First-principles data

At the DFT-r2SCAN level, the (11-21) surface of Zr5Al3C (P63/mcm) shows a surface energy of 1.9 J/m².
At the r2SCAN+U level, K2NiO2 (No. 205) (remark: the magnetic order is undecided) shows a site magnetic moment (max.) of 1.32 μB, a net magnetization of 0.20 T and a lowest energy among non-FM spin configurations, referenced to FM of 1 meV per magnetic atom.
According to DFT-HSE06, Fr2CsH3 (No. 164) has a calculated E_gap of 3.3 eV.
According to phonons at Γ and the response to a field (r2SCAN+rVV10), Au2SbAsTe2 (No. 14) (temperature: 600, bands: hse06, carriers: electrons, doping: 19) has a static dielectric constant εs (AMSET input) of 36.7 and an effective polar optical phonon energy ħω_po of 14 meV.
At the perturbation theory (r2SCAN) level, RbIn5Te8 (No. 119) (temperature: 600, bands: hse06, carriers: holes, doping: 19) shows an optical dielectric constant (AMSET input) of 7.7.
According to DFT-r2SCAN, pseudobrookite-type Sc2TiO5 has a total (electronic + ionic) dielectric constant of 21.
According to DFT-HSE06, V2O5 (No. 59) has a calculated E_gap of 3.7 eV. In experiments on it, the optical gap is 2.35 eV (layered bulk V2O5, optical measurement from earlier literature).
According to r2SCAN+rVV10, KAg3Sn4Si6As12 (No. 160) has a mean atomic volume of 24 Å³ per atom.
According to DFT-r2SCAN, Na2W2O5N (No. 123) has a calculated E_gap of 0.0 eV.
According to r2SCAN with independent particles and r2SCANh's gap, ScNb3O6 (No. 182) (gap: own, wavelength: 1550, thickness: 500) has a polarization anisotropy of the absorption onset of 0.62 eV, an α(1550 nm) of 0.00 per μm, a maximum theoretical power conversion efficiency (PCE) of a solar absorber layer 500 nm thick of 24.3 % and an electronic contribution to the relative permittivity at the independent-particle level of 8.55.
According to DFT-r2SCAN, La4Nb4W5O27 (No. 165) (wavelength: 633, thickness: 10) has a reflectivity difference ΔR between polarisations at λ = 633 nm of 4 points, a mean absorption cross section per unit volume of a small sphere in water at wavelengths from 400 to 700 nm of 19.4 μm² per μm³, a mean absorption cross section per unit volume of a small sphere in water at wavelengths from 700 to 1350 nm of 37.3 μm² per μm³ and an imaginary part of the interband dielectric function averaged over 800–2500 nm of 4.4.
At the DFT-HSE06 level, Sn2GeRuS4 (No. 1) shows a calculated minimum direct energy gap of 1.90 eV.
According to DFT-r2SCAN, MnFe3Ni4 (No. 139) has a formation enthalpy of -0.1 eV per atom.
According to r2SCAN, Reuss's bound at 300 K, TcMn3Si4 (No. 146) has a r2SCAN-calculated K_Reuss at 300 K of 160.0 GPa.
According to r2SCAN+rVV10, a TlSb2I3(1 0 0) slab (No. 12) has an ionisation energy of 5.3 eV.
At the Ziman's formula (on r2SCAN's electron-phonon coupling, with PBEsol's spin-orbit correction) level, Pt2Ag5H4 (Cmmm) (spin-orbit: if heavy) shows a temperature coefficient of the phonon-limited resistivity at 300 K (r2SCAN, with any spin-orbit correction) of 0.379 % per K.
At the a photodiode's simulation (drift-diffusion, with HSE06's gap and carriers and r2SCAN+rVV10's spectrum) level, Sr3Sn4S5 (No. 166) (wavelength: 980, thickness: 1500, diameter: 20, bias: 2, gap: HSE06, bands: hse06) shows a photodiode 3 dB bandwidth of 22.02 GHz, a quantum efficiency at a wavelength of 980 nm of 100 %, a bandwidth × quantum efficiency of 22.02 GHz and a saturation photocurrent per unit area of 1294.3 A/cm².
According to DFT-PBEsol, Ru3OsSi4 (Im-3m) has a net magnetic moment μ of 0.0 μB per atom.
At the r2SCAN+U+rVV10 level, SrPb3Mn4S4Br8 (No. 6) shows a formation enthalpy of -1.2 eV per atom.
According to PBEsol, with the gap widened to HSE06's, BaSrZn4P4 (No. 164) (carriers: electrons) has an optical dielectric constant ε∞ with the gap opened to match HSE06 of 10.8 and a static relative permittivity εr with the bandgap opened to match HSE06 of 20.9.
According to PBEsol against the same mixture relaxed again, Hf2ZnGe2As2 (P-4m2) (compare: mixture) has a formation energy with respect to competing phases (PBEsol) of 11 meV per atom.
According to DFT-HSE06, CuBO2 (No. 122) has a mean atomic volume of 8 Å³ per atom.
According to DFT-r2SCAN, CdZn7Se8 (No. 216) has a bulk modulus of 63 GPa.
According to DFT-r2SCAN, YAgO2 (R-3m) has an ε∞ (r2SCAN) of 4.60.
At the DFT-r2SCAN level, a NiGe4As2(2 0 1) slab (No. 62) (without spin polarization) shows a surface energy of 0.6 J/m².
According to DFT-PBEsol, the (103) surface of TaSi2 (I4/mmm) has an electron work function of 4.4 eV. In the lab, TaSi2 (P6222) shows a work function of 4.71 eV (298 K).
At the DFT-r2SCAN level, a Zr6ON2(2 1 3) slab (No. 58) shows a surface energy of 2.0 J/m².
According to DFT-HSE06, MgZnGeO4 (No. 74) has a net magnetic moment μ of 0.0 μB per atom.
At the DFT-r2SCAN level, TiRuO4 (P21/c) shows a shear modulus of 103 GPa and an E of 270 GPa.
At the DFT-r2SCAN level, Al2Zr5N8 (No. 164) shows a crystal density of 5.91 g/cc, an energy relative to the most stable decomposition products of 100 meV per atom, a cohesive energy Ec of 6.63 eV per atom and a total DOS at the Fermi energy of 0.11 per eV per atom.
According to DFT-r2SCAN, h-BN-type MgO has a formation enthalpy of -2.9 eV per atom. Experimentally, MgO (Fm-3m) has a formation enthalpy of -601.7 kJ/mol (298.15 K, coarse-grained).
At the DFT-PBEsol level, LiNi2Al4 (No. 166) (wavelength: 800, thickness: 10) shows a plasma energy (minimum over polarisation directions) of 7.02 eV, an intermediate principal plasma energy normalized to the largest of 1, an optical transmission window width above the lowest-energy plasmon of 0.00 eV, a spectral reflectance at 800 nm of 85 %, a localised surface plasmon Q factor (−ε1/ε2) for 800 nm light of 3.02 and a CIELAB L* of 67.